| crystal | symmetry | system | method | remark | result | experimental value |
|---|---|---|---|---|---|---|
| ordered Hf0.5Zr0.5Si | P2_1/c | uniaxial strain ε = +3% along [001] | DFT (PBEsol) | - | longest Hf–X distance (X = first-shell neighbor) 2.888 angstrom; mean transverse strain ε_trans -0.756 % | - |
| WTaS2Se2 | P-6m2 | - | PBE+D3(BJ) | - | formation energy per atom -0.87 eV per atom | - |
| CoPtAl2 | P4/mmm | - | r2SCAN meta-GGA | - | magnetization M 0.22 μB/atom | - |
| SnSe | - | sheet | HSE06@PBE | - | calculated Eg 1.33 eV | - |
| LiAlSn2P4 | I-4 | at 3 gigapascals | DFT (PBE) | - | average volume per atom 22.3 Å³/atom | - |
| orthorhombic BaF2 | Pnma | - | DFT (PBE) | - | lowest Γ-point phonon frequency excluding acoustic modes (imaginary reported as negative) 31.00 cm-1 | - |
| L10 NiPt | P4/mmm | - | WC | - | mean density of states in a window of roughly ±0.2 eV centred on EF 1.507 states/eV per atom; average Fermi velocity 3.261 10⁵ m/s; spin polarization near the Fermi level -39.82 %; maximum spin magnetic moment on a single atom 0.657 μ_B | Ni0.5Pt0.5 (alloy, Fm-3m): ordered moment 0.28 μB (for Ni, magnetic diffuse neutron scattering) |
| In2GaAlS6 | P-6m2 | - | DFT (PBE) | - | formation energy per atom -0.61 eV per atom | - |
| ZnCl2 | - | sheet | HSE06 hybrid DFT | - | calculated Eg 6.30 eV | - |
| Ga2Al2As3Bi | Pm | +3% biaxial strain in the (001) plane | HSEsol | doubtful: the step to a band edge, which was taken from another method's bands, may not hold here | calculated Eg 0.00 eV | - |
| ReSSe | - | two-dimensional structure | DFT (PBE) | - | electron work function 4.19 eV | - |
| Sr6N2BiAs | Fm-3m | - | r2SCAN meta-GGA | - | bulk elastic modulus 50 GPa | - |